{"formula": "antimony telluride", "sg": "R3̄m", "xc": "SevenNet-0+D3(BJ) (machine-learned potential)", "volume per atom [Å³/atom]": 31, "experimental value": "volume 31.97 Å³/atom (302 K, diffraction)"}
{"formula": "ordered Ga₀.₅In₀.₂₅Al₀.₂₅P", "sg": "P3m1", "xc": "PBE0", "calculated minimum direct energy gap [eV]": 2.392}
{"formula": "SnPbSSe", "case": "sheet, +0.75% biaxial strain in its plane", "xc": "PET-OMAD-S (machine-learned potential)", "strain energy per atom [meV atom⁻¹]": 1.154, "avg. in-plane σ_2D (tension > 0) [N/m]": 0.549}
{"formula": "La₂Ni₂In", "sg": "P4/mbm", "case": "[110]–[001] shear strain: +1.5%", "xc": "LDA", "D(E) averaged from about 0.2 eV below to about 0.2 eV above E_F [states/eV per atom]": 0.695}
{"formula": "SnMoSe₄", "sg": "P2/m", "xc": "rev-vdW-DF2", "D(E) averaged from about 0.2 eV below to about 0.2 eV above E_F [states/eV per atom]": 0.550}
{"formula": "ordered Hg₀.₅Cd₀.₅S₀.₅Se₀.₅", "sg": "P3m1", "xc": "PBEsol", "calculated density [g/cm3]": 6.545, "mean NN distance [angstrom]": 2.564, "lattice parameter along the a axis [angstrom]": 4.239, "unit cell dimension c [angstrom]": 6.913, "mean distance d_avg of the 4 nearest atoms from the Cd site [angstrom]": 2.597}
{"formula": "Li₂FeCoP₂", "sg": "P4̄m2", "xc": "PET-OMat-S (machine-learned potential)", "E_f [eV per atom]": -0.7}
{"formula": "Ga2AlBN4", "sg": "Pmm2", "xc": "r2SCAN+D3(BJ)", "volume per atom [Å³/atom]": 12}
{"formula": "ScAgOS", "sg": "I4̄m2", "case": "fixed ErAgOS cell", "xc": "PBE", "mean NN distance [angstrom]": 2.385, "d_avg (Sc site to first-shell neighbours) [angstrom]": 2.479}
{"formula": "BaHfSiCl", "sg": "R3m", "xc": "PBEsol", "E_f [eV per atom]": -0.9}
{"formula": "LiPdAl₂", "sg": "Fm3̄m", "case": "external pressure of 5 GPa", "xc": "r2SCAN", "lattice parameter along the a axis [angstrom]": 5.983, "calculated density [g/cm3]": 5.190, "mean NN distance [angstrom]": 2.591, "mean distance d_avg of the 8 nearest atoms from the Al site [angstrom]": 2.591, "experimental value": "LiPdAl2 (Fm-3m) at ambient pressure: a = 6.046 Å (diffraction)"}
{"formula": "CoCuAl₂", "sg": "P4/mmm", "xc": "PBE", "volume per atom [Å³/atom]": 13}
{"formula": "InBN₂", "sg": "Cm", "case": "[010] axis strained uniaxially by +1%", "xc": "MACE-MPA-0 (machine-learned potential)", "volume per atom [Å³/atom]": 12}
{"formula": "ReTe2", "sg": "Pnma", "xc": "LDA", "D(E) averaged from about 0.4 eV below to about 0.4 eV above E_F [states/eV per atom]": 0.560}
{"formula": "AsP₂", "sg": "P2₁/m", "case": "fixed SbP₂ cell", "xc": "PBE+D3(BJ)", "D(E) averaged from about 0.2 eV below to about 0.2 eV above E_F [states/eV per atom]": 0.306}
{"formula": "CdCu3SnSiO8", "sg": "R3m", "xc": "PBEsol", "remark": "without LO-TO splitting", "highest optical phonon frequency at Γ [cm-1]": 962}
{"formula": "δ-molybdenum mononitride", "sg": "P6₃mc", "xc": "PBE", "D(E) averaged from about 0.4 eV below to about 0.4 eV above E_F [states/eV per atom]": 0.386}
{"formula": "CoPtNi₂", "sg": "Pmmm", "xc": "PBEsol", "E_f [eV per atom]": 0.0}
{"formula": "bcc iron", "sg": "Im3̄m", "xc": "CHGNet 0.3.0 (machine-learned potential)", "polycrystalline longitudinal sound velocity [km/s]": 4.226, "aggregate shear-wave velocity V_S [km/s]": 1.785, "elastic-constant Debye temperature T_D [K]": 266.0, "experimental value": "longitudinal speed of sound 5800 m/s (bcc), transverse speed of sound 3.24 km/s (polycrystal, 295 K), Debye temperature 470 K (α (bcc), ferromagnetic)"}
{"formula": "Si₃Ge₂Sn", "sg": "P3m1", "case": "[11̄00] axis strained uniaxially by -2%", "xc": "PW91", "D(E) averaged from about 0.2 eV below to about 0.2 eV above E_F [states/eV per atom]": 0.074}
{"formula": "Sc2InAl2N5", "sg": "Immm", "case": "+3% uniaxial strain along [100], other dimensions held", "xc": "PET-OMat-S (machine-learned potential)", "strain energy per atom [meV atom⁻¹]": 12.53, "σ_uniaxial (tensile > 0) [GPa]": 12.02}
{"formula": "cubic indium germanate", "case": "+1% biaxial strain parallel to (110)", "xc": "r2SCAN", "calculated density [g/cm3]": 6.930, "mean NN distance [angstrom]": 1.946, "smallest first-neighbour distance of indium [angstrom]": 2.111, "maximum first-shell bond length around indium [angstrom]": 2.122, "strain perpendicular to the (110) plane [%]": -0.921}
{"formula": "fluorite-type AuGa₂", "xc": "MS2", "calculated energy gap [eV]": 0.0, "experimental value": "band gap 0 eV (CaF2 type, a metal, no gap)"}
{"formula": "ordered Ge₀.₂₅Si₀.₇₅", "sg": "C2/m", "case": "external pressure of 2 GPa", "xc": "HSE06@PBE", "calculated minimum direct energy gap [eV]": 1.424}
{"formula": "W₃GeSi₅", "sg": "Cm", "xc": "revTPSS", "remark": "doubtful: it includes the strain energy of another functional's geometry", "E_f [eV per atom]": -0.4}
{"formula": "hexagonal MnNiGe", "sg": "P6₃/mmc", "xc": "PBE", "volume per atom [Å³/atom]": 13}
{"formula": "tetragonal zircon BiVO4", "sg": "I41/amd", "xc": "PBE", "frequency of the lowest Γ-point optical mode (negative values denote imaginary frequencies) [cm-1]": 63.04, "average ε_∞": 5.673}
{"formula": "Sc₂InN₃", "sg": "I4/mmm", "xc": "LDA", "calculated minimum direct energy gap [eV]": 0.381}
{"formula": "Se", "sg": "P3121", "xc": "HSE06@PBE", "calculated energy gap [eV]": 1.0, "experimental value": "band gap 1.8 eV (298 K)"}
{"formula": "In₃Ga₂AlP₆", "sg": "Cm", "xc": "PET-MAD-S 1.6+D3(BJ) (machine-learned potential)", "E_f [eV per atom]": -0.4}
{"formula": "CdZrCSe", "sg": "P3m1", "xc": "r2SCAN+SOC", "E_f [eV per atom]": -0.1}
{"formula": "PdAg₂", "sg": "Immm", "case": "external pressure of 9 GPa", "xc": "PBE", "maximum first-shell bond length around silver [angstrom]": 2.837, "(V − V_0)/V_0 [%]": -6.397}